With DFT (r2SCAN), we obtain for LiBiS$_2$ in P4/mmm ((001) biaxial strain, ε = +1.5%) a calculated band gap of 0.00 eV. With DFT (LDA), we obtain for ZnSiN$_2$ in R3m (ε$_{biax}$ = +2.4% in the (0001) plane, all other strains zero) a calculated band gap of 0.72 eV. Calculations on Ge$_3$NbO$_8$ in P$\bar{4}$m2 (cell parameters taken from Hf$_3$NbO$_8$) with WC yield a calculated band gap of 0.00 eV. With DFT-PBEsol, we obtain for YTaO$_4$ in P2$_1$/c a calculated band gap of 2.73 eV. As measured, YTaO4 (phase not stated) has an optical gap of 5.2 eV (luminescence excitation spectrum). With HSE06+D3(BJ), we obtain for wurtzite HgSe in P6$_3$mc a calculated band gap of 0.00 eV. Measurements on HgSe (F-43m) find a band gap of 0.0 eV (zero-gap material). With hybrid DFT (HSE06), we obtain for an isolated sheet of InScSTe$_2$ (biaxial strain ε$_∥$ = +2%) a calculated band gap of 1.02 eV. Calculations on Zn$_5$Sn$_7$ in I4mm with vdW-DF yield a calculated band gap of 0.00 eV. Calculations on SnZnO2 in P4mm with HSE06@PBE yield a calculated band gap of 2.17 eV. With PW91+SOC, we obtain for an isolated sheet of Zn$_2$PCl (remark: doubtful: the gap is so narrow that the bands may be crossed or inverted) a calculated band gap of 0.04 eV. With revPBE, we obtain for TiMoN$_2$ in P$\bar{6}$m2 (ε_[1$\bar{1}$00] = +2.4%, uniaxial) a calculated band gap of 0.00 eV. With HSEsol, we obtain for Al12As9SbP2 in Pm a calculated band gap of 1.88 eV. With hybrid DFT (HSE06), we obtain for AlGa2N3 in P3m1 a calculated band gap of 3.43 eV. In the lab, AlGa2N3 (alloy, P63mc) shows a band gap of 4.09 eV (film, photoluminescence peak). Calculations on Al3PAs2 in P3m1 with hybrid DFT (HSE06) yield a calculated band gap of 2.10 eV. Calculations on TiIrSi$_4$ in Amm2 with DFT (r2SCAN) yield a calculated band gap of 0.00 eV. With DFT (r2SCAN), we obtain for Gd2O3 in P-4m2 a calculated band gap of 1.65 eV. Experiment gives Gd2O3 (cubic, Ia-3) a band gap of 5.4 eV. With TPSS, we obtain for Pt$_6$InAs in P4/mmm (cell parameters taken from Pt$_6$InSb) a calculated band gap of 0.00 eV. With DFT-PBEsol, we obtain for Ga$_2$AlP$_3$ in P3m1 a calculated band gap of 1.43 eV. Calculations on ordered Hf$_{0.5}$Ti$_{0.5}$VO$_4$ in Cm with DFT-PBE yield a calculated band gap of 0.22 eV. With LAK, we obtain for ScAg$_2$Mg in Fm$\bar{3}$m a calculated band gap of 0.00 eV. With DFT-PBE, we obtain for ordered BAl$_{0.5}$Ga$_{0.5}$O$_3$ in R$\bar{3}$ (under an applied pressure of 15 GPa) a calculated band gap of 5.33 eV. With DFT-PBEsol, we obtain for ZrNbTi2Si4 in Pmm2 a calculated band gap of 0.00 eV. Calculations on PbCd$_2$SeTe$_2$ in Imm2 (under an applied pressure of 4 GPa) with DFT (r2SCAN) yield a calculated band gap of 1.32 eV. With DFT-PBE, we obtain for ordered Mg$_{0.5}$Zn$_{0.5}$O in P3m1 (uniaxial strain ∥ [11$\bar{2}$0]: -2.25%, transverse dimensions constant) a calculated band gap of 1.39 eV. When Mg0.5Zn0.5O (alloy) is measured, the band gap is 4.5 eV (film). With HSEsol, we obtain for ordered Si$_{0.5}$Sn$_{0.5}$ in F$\bar{4}$3m (under an applied pressure of 2 GPa) a calculated band gap of 1.02 eV.